DFT results

At the r2SCAN+rVV10 level, Tl5Th3 in Cmcm, orthorhombic shows a V/N of 28 A^3/atom.
According to r2SCAN meta-GGA, SnPbBa in P3m1, trigonal has a V/N of 37 A^3/atom.
At the r2SCAN meta-GGA level, K5Na in P63/mmc shows a V/N of 72 A^3/atom.
According to r2SCAN+rVV10, Ba3Pt2Bi2I in P63/mmc has a V/N of 34 A^3/atom.
Measurements on NaAsS2 (P21/c) find a volume of 23.00 Å³/atom (diffraction). According to r2SCAN+rVV10, NaAsS2 in P21/c has a V/N of 23 A^3/atom.
According to r2SCAN+D4, MoW2Se6 in P-62m, hexagonal has a V/N of 23 A^3/atom.
According to r2SCAN+rVV10, HgLi2OBr2 in Cmc21, orthorhombic has a V/N of 21 A^3/atom.
According to r2SCAN meta-GGA, CuSc2H in I-4m2, tetragonal has a V/N of 15 A^3/atom.
According to r2SCAN meta-GGA, GaCa2SbO6 in P21/c, monoclinic has a V/N of 11 A^3/atom.
At the r2SCAN+rVV10 level, KP8 in P-1, triclinic shows a V/N of 27 A^3/atom.
At the r2SCAN meta-GGA level, Ti2CN in Pmmn, orthorhombic shows a V/N of 10 A^3/atom.
In the lab, HBO2 (P21/c) shows a volume of 8.88 Å³/atom (diffraction). According to r2SCAN meta-GGA, metaboric acid in Pmn21, orthorhombic has a V/N of 6 A^3/atom.